When LiNb3O8 (lithium triniobate) (space group P2_1/c, monoclinic) is calculated with HSE, the mean atomic volume is 11.4 Å³ per atom. Experiment gives it a volume of 11.39 Å³/atom (diffraction). We ran RPBE on scheelite-type SrMoO4 (space group I41/a) and found that its optical permittivity ε_opt is 3.39.